First-principles data

InPCl6 in P312 / rVV10 (remark: without LO-TO splitting) / highest phonon wavenumber at q = 0 (without LO–TO splitting): 317 cm^-1
Sc3SnO in Pm-3m / PBEsol (remark: without LO-TO splitting) / highest phonon wavenumber at q = 0 (without LO–TO splitting): 451 cm^-1
AgCuHgGeSe4 in I-4, +1% biaxial strain in the (100) plane, other dimensions held / PBEsol (remark: without LO-TO splitting) / highest phonon wavenumber at q = 0 (without LO–TO splitting): 249 cm^-1
NaScRuH6 in F-43m / PBEsol (remark: without LO-TO splitting) / highest phonon wavenumber at q = 0 (without LO–TO splitting): 1883 cm^-1
Mg4RhPd2Au in R-3m, +2% uniaxial strain along [0001] / r2SCAN (remark: without LO-TO splitting) / highest phonon wavenumber at q = 0 (without LO–TO splitting): 297 cm^-1
Sn3TeSe5 in R3, +1.5% biaxial strain in the (0001) plane / LDA (remark: without LO-TO splitting) / highest phonon wavenumber at q = 0 (without LO–TO splitting): 225 cm^-1
TiSnPtS6 in R3 / r²SCAN+D3(BJ) (remark: without LO-TO splitting) / highest phonon wavenumber at q = 0 (without LO–TO splitting): 336 cm^-1
NiSnF6 in R-3, -2% uniaxial strain along [0001] / PBEsol (remark: without LO-TO splitting) / highest phonon wavenumber at q = 0 (without LO–TO splitting): 579 cm^-1
PdNiAuIn in Pmmm, -1% biaxial strain in the (001) plane / HSE06 (remark: without LO-TO splitting) / highest phonon wavenumber at q = 0 (without LO–TO splitting): 201 cm^-1
MoCr2Al in Fm-3m / PET-OMat-S (machine-learned potential) (remark: without LO-TO splitting) / highest phonon wavenumber at q = 0 (without LO–TO splitting): 340 cm^-1
MoSSe in P2_1/m, on the lattice of SnSSe / rVV10 (remark: without LO-TO splitting) / highest phonon wavenumber at q = 0 (without LO–TO splitting): 257 cm^-1; vs experiment: MoSSe (Janus 2H-type monolayer, P3m1): highest zone-centre phonon 444 cm⁻¹ (monolayer, 10 K, Raman)
Ta7Pt in I4/mmm, -1.5% uniaxial strain along [100], other dimensions held / EAM (force field) (remark: without LO-TO splitting) / highest phonon wavenumber at q = 0 (without LO–TO splitting): 164 cm^-1
AlGaP2O8 in Cm, on the lattice of AlGaV2O8 / r2SCAN (remark: without LO-TO splitting) / highest phonon wavenumber at q = 0 (without LO–TO splitting): 1173 cm^-1
In2GaP3 in I-4m2, at 4 GPa / PBEsol (remark: without LO-TO splitting) / highest phonon wavenumber at q = 0 (without LO–TO splitting): 362 cm^-1
NaInCl4 in I-4 / PBEsol (remark: without LO-TO splitting) / highest phonon wavenumber at q = 0 (without LO–TO splitting): 318 cm^-1
CsInS2 in R-3m / LDA (remark: without LO-TO splitting) / highest phonon wavenumber at q = 0 (without LO–TO splitting): 287 cm^-1